crystal	symmetry	case	measured	theory	remark	result
Nb₂VB₄	Immm, orthorhombic	-	-	SCAN	-	electronic density of states near the Fermi level (within about 0.2 eV) 0.355 states/eV per atom
InTe	R3m, rhombohedral	-4.5% biaxial strain parallel to (0001)	unstrained InTe (Fm-3m): volume = 29.22 Å³/atom (diffraction)	HSE06+D3(BJ)	-	V/N 31.6 Å3/atom
rocksalt InAs	Fm3̄m, cubic	ε_[110] = -1.5%, uniaxial	unstrained InAs (F-43m): volume = 27.79 Å³/atom (diffraction)	HISS	-	V/N 22.4 Å3/atom
Cd₃SbCl₃	Pm, monoclinic	-	-	r2SCAN	-	conduction-band effective mass 0.23 mₑ
cristobalite-type BAsO₄	-	-1.2% biaxial strain parallel to (110)	-	r2SCAN	-	E_strain 1.758 meV per atom; mean in-plane stress σ∥ (positive = tensile) -1.645 GPa
CdHg6Te7	R3m	-	-	PBEsol	-	stiffness matrix element C44 12.15 GPa; Poisson's ratio (Voigt–Reuss–Hill average) 0.350; longitudinal acoustic velocity (polycrystalline average) 2.823 km/s; polycrystalline transverse sound velocity 1.358 km/s; elastic Debye temperature θD 139.6 K
CuNbAl2	P4/mmm	-	-	MS1	-	formation energy -0.39 eV/atom
GaAl₂N₃	Immm, orthorhombic	-0.75% biaxial strain parallel to (010)	GaAl2N3 (alloy, P63mc): band gap = 4.87 eV (film, optical transmittance and reflectance)	GW (G0W0 from r2SCAN)	-	calculated smallest direct gap 4.711 eV
Al4P2AsSb	Amm2	-1.5% biaxial strain in the (001) plane	-	GFN1-xTB (tight binding)	-	E_strain 2.970 meV per atom; mean in-plane stress σ∥ (positive = tensile) -1.454 GPa
MgLu₂HfO₆	R3, rhombohedral	-	-	r2SCAN	-	stiffness matrix element C33 203.6 GPa; stiffness matrix element C44 76.81 GPa; Poisson's ratio (Voigt–Reuss–Hill average) 0.283; longitudinal acoustic velocity (polycrystalline average) 5.421 km/s; polycrystalline transverse sound velocity 2.980 km/s; elastic Debye temperature θD 427.1 K
CrVO4-type GaPO₄	-	-	-	PBEsol	-	Voigt–Reuss–Hill shear modulus 75.67 GPa; Young's modulus E in the Hill approximation 185.8 GPa; Poisson's ratio (Voigt–Reuss–Hill average) 0.228; longitudinal acoustic velocity (polycrystalline average) 6.992 km/s; polycrystalline transverse sound velocity 4.151 km/s
Ta₂Nb₄CN₂	C2, monoclinic	-	-	r2SCAN+SOC	-	formation energy -0.94 eV/atom
InGaP2	P3m1	at 1 GPa	-	SevenNet-0+D3(BJ) (machine-learned potential)	-	V/N 22.4 Å3/atom
Rb₂TiBr₄Cl₂	I4/mmm, tetragonal	-	-	MS1	doubtful	conduction-band effective mass 2.53 mₑ
Sr3CaGa2	P4/mmm	-	-	SevenNet-0 (machine-learned potential)	-	stiffness matrix element C44 11.82 GPa; Poisson's ratio (Voigt–Reuss–Hill average) 0.325; longitudinal acoustic velocity (polycrystalline average) 3.137 km/s; polycrystalline transverse sound velocity 1.599 km/s; elastic Debye temperature θD 162.5 K
NiSnP	F4̄3m, cubic	-	-	HSE06	doubtful: it includes the strain energy of another functional's geometry	formation energy -0.02 eV/atom